Computed values

| crystal | symmetry | case | theory | volume [Å³ per atom] | lab value |
|---|---|---|---|---|---|
| Ba2H3I | P-3m1 | - | r2SCAN | 23.8 | - |
| hexagonal NiSe | P6₃/mmc | spin polarisation off | r2SCAN+rVV10 | 15.0 | NiSe (P63/mmc): volume = 15.55 Å³/atom (diffraction) |
| tetragonal HfNiRh₂ | P4/mmm | - | r2SCAN | 14.3 | - |
| argyrodite Cu₈SiSe₆ | Pmn2₁ | - | HSE06 | 18.1 | volume = 17.93 Å³/atom (diffraction) |
| tetragonal Ti₅Ru | P4/mmm | - | r2SCAN | 16.4 | - |
| monoclinic Nb₃SeS₃ | P2₁/m | - | r2SCAN | 19.9 | - |
| orthorhombic Hf₅Sn₂ | Cmcm | - | r2SCAN | 22.4 | - |
| orthorhombic Ra₄In₆O₁₃ | Iba2 | - | HSE06 | 16.3 | - |
| monoclinic SbTeSe₄ | P2 | - | r2SCAN+rVV10 | 28.5 | - |
| orthorhombic Sc₃Mg₂ | Cmcm | - | r2SCAN+rVV10 | 23.5 | - |
| monoclinic NaAlMo₂O₈ | C2/c | - | r2SCAN+rVV10 | 13.6 | volume = 14.07 Å³/atom (diffraction) |
| HfSe2S | P21/m | - | r2SCAN | 23.1 | - |
| Ca3Ga2P4 | C2/c | - | r2SCAN+rVV10 | 22.0 | - |
| LiMg6ScO8 | P4/mmm | - | r2SCAN | 9.4 | - |
| triclinic Pd₈TcSe₁₅ | P1 | - | r2SCAN+rVV10 | 20.9 | - |
| monoclinic Cu₈Nb₈O₂₃ | Pm | spin polarisation off | r2SCAN | 14.1 | - |